Crystal & Space group & System & Theory & Remark & Result & experiment \\
\hline
tetragonal Ir$_{7}$PtBe$_{2}$Ga$_{6}$ & P4mm & (113) surface plane & DFT (r2SCAN) & - & surface energy γ 1.46 J m⁻² & - \\
monoclinic Na$_{3}$Sc$_{7}$Zr$_{3}$S$_{15}$ & Cm & (152) surface plane & DFT (r2SCAN) & - & surface energy γ 0.54 J m⁻² & - \\
Cs4NiPtAs4 & C2/m & - & hybrid DFT (HSE06) & - & ΔE$_{f}$ -0.57 eV per atom & - \\
triclinic ZrMo$_{3}$Co$_{3}$NiSi$_{4}$ & P1 & - & DFT (r2SCAN) & - & largest local moment 0.62 Bohr magnetons; μ_0M_s 0.00 T; absolute DOS spin polarization at E$_{F}$ 0.00 %; energy by which FM order is favored over the best competing order -5 meV per magnetic atom & - \\
rhombohedral HgZn$_{3}$TeSe$_{3}$ & R3m & - & r2SCAN+rVV10 & - & theoretical minimum direct band gap 0.88 eV & - \\
monoclinic CaAs$_{2}$O$_{6}$ & C2/c & - & a hybrid's calculation of manganese's light (HSE06 ΔSCF on r2SCAN+U's structure, scaled to measurement) & - & Mn²⁺ emission energy 2.26 eV & - \\
monoclinic Ti$_{9}$CuC$_{6}$Sb$_{2}$ & C2/m & - & DFT-PBEsol & - & bulk modulus B 168 GPa & - \\
Be3GePN5 & C2 & - & TASK & - & theoretical direct–fundamental bandgap difference (TASK) 0.23 eV & - \\
monoclinic CrTi$_{23}$O$_{48}$ & Cm & - & r2SCAN+U & the magnetic order is undecided & magnetic moment 0.03 μB per atom & - \\
orthorhombic Mg$_{4}$NbRh$_{4}$Ga & Cmmm & - & DFT (r2SCAN) & - & density ρ 6.96 g/cc; formation energy ΔE$_{cp}$ relative to the most competing phases 22 meV atom⁻¹; cohesive energy 4.35 eV per atom; density of states at the Fermi level 0.33 per eV per atom & - \\
LaSI & Pbca & - & DFT (r2SCAN) & - & density ρ 5.08 g/cc; formation energy ΔE$_{cp}$ relative to the most competing phases 20 meV atom⁻¹; cohesive energy 4.92 eV per atom & density 5.18 g/cm³ (orthorhombic, X-ray density) \\
La4Ni3Os & Pmm2 & - & DFT (r2SCAN) & - & theoretical band gap 0.00 eV & - \\
monoclinic Ge$_{3}$Mo$_{2}$O$_{12}$ & P2$_{1}$/c & - & r2SCAN+rVV10 & - & G 52 GPa; elastic modulus 135 GPa & - \\
cubic Cs$_{4}$SnSe$_{4}$ & P$\bar{4}$3m & - & DFT (r2SCAN) & - & ΔE$_{f}$ -1.18 eV per atom & - \\
tetragonal Ti$_{5}$Fe$_{2}$Ru$_{8}$Sn$_{2}$Si$_{3}$ & I4/mmm & - & r2SCAN+rVV10 & - & average volume per atom 13.6 Å³ per atom & - \\
monoclinic LiZn$_{10}$GaGe$_{8}$Se$_{16}$S$_{12}$ & C2 & substitutional As on the Se site & the study of a defect (r2SCAN+rVV10, against HSE06's band edges) & - & E$_{form}$ (mid-gap Fermi level, growth conditions favoring the defect) 1.31 eV & - \\
Y2AlCr2F15 & R-3c & - & DFT (r2SCAN) & - & G 28 GPa; elastic modulus 54 GPa & - \\
trigonal Li$_{2}$LaAlO$_{4}$ & P3$_{1}$21 & - & hybrid DFT (HSE06) & - & theoretical minimum direct band gap 5.58 eV; formation energy ΔE$_{cp}$ relative to the most competing phases 38 meV atom⁻¹ & - \\
TlGa3Mo3O11 & P63mc & - & DFT (r2SCAN) & - & bulk modulus B 182 GPa & - \\
triclinic Zn$_{7}$Be$_{15}$Ga$_{2}$Te$_{24}$ & P1 & - & r2SCANh & - & ΔE$_{f}$ -0.48 eV per atom & - \\
Sc2PdCu & Fm-3m & neutral Cu vacancy, Cu-rich & r2SCAN+rVV10 & - & ΔE$_{f}$ 0.95 eV & - \\
open-framework Si (Si24) & Cmcm & - & DFT (r2SCAN) & - & hydrogenic acceptor level depth E$_{A}$ − E$_{V}$ 42.4 meV; acceptor Bohr radius 14.1 Å; static relative permittivity ε$_{r}$ screening a point charge 11.5 & - \\
Ta3RhGe2C & F-43m & - & DFT (r2SCAN) & - & density ρ 13.07 g/cc; formation energy ΔE$_{cp}$ relative to the most competing phases 229 meV atom⁻¹; cohesive energy 6.72 eV per atom; density of states at the Fermi level 0.62 per eV per atom & - \\
tetragonal Cr$_{2}$SbO$_{6}$ & P4$_{2}$/mnm & - & DFT (r2SCAN) & - & bulk modulus B 236 GPa & - \\
trigonal Mg$_{3}$Zn$_{3}$Te$_{3}$Se$_{2}$S & P3m1 & H in an interstitial position & r2SCAN, against HSE06's band edges & - & donor ionization energy 1.69 eV; acceptor charge transition level referenced to the VBM 0.45 eV; distance of the deepest charge transition level from the closer band edge 0.45 eV; E$_{f}$(H_i⁺, E$_{F}$ = E$_{VBM}$) 1.42 eV & - \\
monoclinic Ti$_{3}$NbVO$_{11}$ & P2$_{1}$/m & - & r2SCAN+rVV10 & - & magnetic moment 0.00 μB per atom & - \\
monoclinic Ag$_{8}$Cd$_{3}$MnSn$_{3}$SiTe$_{12}$S$_{4}$ & Pm & - & r2SCAN+rVV10 & - & density ρ 5.73 g/cc; formation energy ΔE$_{cp}$ relative to the most competing phases 95 meV atom⁻¹; cohesive energy 3.08 eV per atom & - \\
orthorhombic CdAl$_{4}$As$_{2}$Se$_{4}$ & C222 & - & hybrid DFT (HSE06) & - & theoretical minimum direct band gap 2.41 eV & - \\
tetragonal TlLa$_{2}$O$_{2}$ & I4/mmm & - & DFT (r2SCAN) & - & area-averaged γ of the equilibrium crystal shape (ECS) 0.67 J m⁻²; flatness of the equilibrium crystal shape 1.23; crystal elongation from the Wulff construction 1; ΔE$_{f}$ (5 nm particle) -2.524 eV per atom & - \\
rhombohedral CrZr$_{2}$VN$_{4}$ & R$\bar{3}$m & H in an interstitial position & DFT (r2SCAN) & - & binding energy (BE) of one additional H atom -2.12 eV; relaxation volume of one H interstitial 3.0 Å3; H-induced change in net cell magnetic moment (one atom added) 0.67 Bohr magnetons & - \\
tetragonal Cu$_{2}$BeSiO$_{4}$ & I$\bar{4}$2m & - & r2SCAN+rVV10 & - & ΔE$_{f}$ -1.92 eV per atom & - \\
orthorhombic CoNiZnGa$_{5}$ & Pmn2$_{1}$ & (100) surface plane, ISPIN = 1 & r2SCAN+rVV10 & - & surface energy γ 1.49 J m⁻² & - \\